Pt2Mo-type VNi2, [100] axis strained uniaxially by +1% / DFT (LDA) / density of states within about 0.2 eV of the Fermi energy 0.838 states/eV per atom / average Fermi velocity 3.543 10⁵ m/s
Sn2SeTe, sheet / rev-vdW-DF2 / mean nearest-neighbour distance 2.864 Å / out-of-plane distance between the outermost atoms 9.205 Å / unit cell dimension a 4.373 Å / unit-cell edge length b 4.503 Å / mean first-shell distance at the Sn site 2.889 Å
GePb4C in Cm / DFT-PBEsol / calculated density 8.835 g/cm3 / mean nearest-neighbour distance 2.372 Å / unit cell dimension a 14.26 Å / unit-cell edge length b 3.525 Å / unit cell dimension c 8.223 Å / lattice angle β of the conventional cell 123.8 °
EuAgCu5 in Pnma / PBE+U / mean atomic volume 16.2 A^3/atom
Ge3Si5 in Amm2, [010] axis strained uniaxially by -2.4% / HSE06@PBE / calculated electronic band gap 0.75 eV
Sn5S4Se in Immm, (001)-plane biaxial strain: -1% / DFT (LDA) / strain energy E_s 1.809 meV/atom / mean in-plane stress σ_∥ (positive = tensile) -1.247 GPa
Bi2RuFeO6 in Pmm2 / DFT-PBEsol (remark: doubtful) / magnetic moment 0.33 Bohr magnetons per atom
MgZnO2 in P3m1 / DFT-PBEsol / mean atomic volume 11.9 A^3/atom
GeSc2Se2Te2 in Imm2 / PET-OMAD-S (machine-learned potential) / mean atomic volume 25.4 A^3/atom
YLuSi2O7 in C2, constrained to the LuInSi2O7 lattice / DFT-PBE (remark: doubtful) / m_h* (harmonic average over directions) 2.859 m₀
B2 NiMn in Pm-3m, constrained to the NiZn lattice / DFT-PBE / magnetic moment 2.19 Bohr magnetons per atom
NbTi2W3N6 in P3m1, pressurized to 10 GPa / DFT-r2SCAN / mean atomic volume 9.8 A^3/atom
Ba2BiTaO6 in R-3 / HSE06@PBE / calculated electronic band gap 3.79 eV; vs measured: Ba2BiTaO6 (R-3): band gap 3.2 eV (film, 40 nm, optical absorption)
MgZn5O6 in P-4m2 / DFT-PBE / m_h* (harmonic average over directions) 0.574 m₀
Y2GeMoS8 in I-4m2, (001)-plane biaxial strain: -3% / DFT-PBEsol / lattice strain Δd/d_0 of the (001) planes 1.954 %
Ta2W2TiC5 in I4/mmm / DFT-PBEsol / density of states within about 0.2 eV of the Fermi energy 0.366 states/eV per atom
Zr3VO8 in Pm-3m / MACE-MPA-0 (machine-learned potential) / mean atomic volume 11.0 A^3/atom
Pt4GeSi3 in Pm / PET-OMat-S (machine-learned potential) / wavenumber of the lowest-lying optical phonon at the Brillouin zone centre (negative if imaginary) -30.76 cm^-1
AuPd3In4 in P3m1 / PET-OMat-S (machine-learned potential) / mean atomic volume 20.1 A^3/atom
RuNbO4 in Cmmm, ε_biax = +2.4% in the (100) plane, all other strains zero / DFT-PBE / calculated electronic band gap 0.00 eV
MnBi2Te4, freestanding sheet / DFT-PBE / unit cell dimension a 4.340 Å / mean nearest-neighbour distance 3.003 Å / out-of-plane distance between the outermost atoms 10.89 Å / distance from manganese to the closest atom in its first coordination shell 2.934 Å / longest Mn bond length in the first coordination shell 2.934 Å
AlCu in P63/mmc, constrained to the SnCu lattice / MACE-MPA-0 (machine-learned potential) (remark: without LO-TO splitting) / highest optical phonon frequency at Γ 199 cm^-1
CdSnMgO3 in P4mm, pressurized to 4 GPa / DFT-r2SCAN (remark: doubtful) / electron band mass 0.43 m₀
tin dioxide (SnO2) in Pca21, constrained to the ZrO2 lattice / HSE06@PBE / calculated electronic band gap 3.09 eV; vs measured: unstrained SnO2 (rutile, P42/mnm): band gap 3.7 eV (0 K)
NiZn2O3 in Cm / DFT-PBEsol (remark: not the ground state) / calculated density 5.686 g/cm3 / mean nearest-neighbour distance 1.942 Å / unit cell dimension a 5.420 Å / unit-cell edge length b 9.780 Å / unit cell dimension c 3.296 Å / lattice angle β of the conventional cell 127.5 °
Ga4Al4P3As5 in Pm, -1.6% uniaxial strain along [010] / GFN1-xTB (tight binding) / mean atomic volume 22.1 A^3/atom
MoTe2, sheet, +0.8% uniaxial strain in its plane, at right angles to a shortest lattice vector / DFT (LDA) / electron band mass 0.54 m₀
MgCr6Al2GaAs3 in P-6m2, +1% biaxial strain in the (0001) plane / PET-OMAD-S (machine-learned potential) / strain energy E_s 3.027 meV/atom / mean in-plane stress σ_∥ (positive = tensile) 3.464 GPa
CdSiAsCl in P3m1, constrained to the CdSiSbCl lattice / rev-vdW-DF2 / calculated electronic band gap 0.00 eV
GaAlB2N4 in Pmm2 / rev-vdW-DF2 / electron band mass 0.52 m₀
TaNb2C3 in C2/m, C2/m order / PET-OMat-S (machine-learned potential) / formation energy from the elements -0.57 eV per atom
AuAg2CuIn12 in Pmm2, pressurized to 1 GPa / DFT-r2SCAN / longest In bond length in the first coordination shell 3.338 Å / relative volume variation -1.855 %